Compound & Space group & System & experiment & Functional & Remark & Highest phonon wavenumber at q = 0 (without LO–TO splitting) [1/cm] \\
\hline
SnGeO4 & Cmmm & +1.5% uniaxial strain along [010], other dimensions held & - & PET-MAD-S 1.6 (machine-learned potential) & without LO-TO splitting & 784 \\
As2GaAl2N5 & R3m & - & - & PET-OMAD-S (machine-learned potential) & without LO-TO splitting & 771 \\
ReO3-type MoO₃ & Pm3̄m, cubic & - & MoO3 (orthorhombic alpha, Pnma): highest zone-centre phonon = 996 cm⁻¹ (300 K, micro-Raman) & PET-OMat-S (machine-learned potential) & without LO-TO splitting & 522 \\
cubic HfSiO₄ & F4̄3m, cubic & - & HfSiO4 (I41/amd): highest zone-centre phonon = 1018 cm⁻¹ (Raman spectroscopy) & PBE & without LO-TO splitting & 1055 \\
In2CTe & R3m & - & - & PBE & without LO-TO splitting & 476 \\
tetragonal AlIrRuTi & P4mm, tetragonal & uniaxial [001] strain of -1.5% & - & PET-MAD-S 1.6 (machine-learned potential) & without LO-TO splitting & 433 \\
trigonal AlGa₂N₃ & P3m1, trigonal & under biaxial strain of +4.5% in the (0001) plane, other dimensions fixed & - & MACE-MPA-0+D3(BJ) (machine-learned potential) & without LO-TO splitting & 706 \\
cubic AlZnPt & F4̄3m, cubic & - & - & PBEsol & without LO-TO splitting & 263 \\
orthorhombic ZnHg₂CdTe₄ & Pmm2, orthorhombic & - & - & MACE-MPA-0+D3(BJ) (machine-learned potential) & without LO-TO splitting & 169 \\
monoclinic Al₃InMg₂O₈ & Cm, monoclinic & - & - & SevenNet-0 (machine-learned potential) & without LO-TO splitting & 695 \\
ScAl3O6 & R3 & - & - & MACE-MPA-0 (machine-learned potential) & without LO-TO splitting & 704 \\
monoclinic ZnMgO₂ & Pm, monoclinic & +0.75% [001]/[010] shear strain & - & PBEsol & without LO-TO splitting & 595 \\
B20 CoSi & P2₁3, cubic & +0.5% (001) biaxial strain & unstrained CoSi (B20 cubic, P213): highest zone-centre phonon = 423.4 cm⁻¹ (single crystal, 40 K, inelastic neutron scattering) & PBE & without LO-TO splitting & 421 \\
tetragonal CuTi & P4/nmm, tetragonal & -3% (001) biaxial strain & - & PET-MAD-S 1.6 (machine-learned potential) & without LO-TO splitting & 304 \\
rhombohedral NbTaNa₂O₆ & R3, rhombohedral & - & - & PBE & without LO-TO splitting & 766 \\
pyrite-type MgTe₂ & - & - & - & PET-OMat-S+D3(BJ) (machine-learned potential) & without LO-TO splitting & 233 \\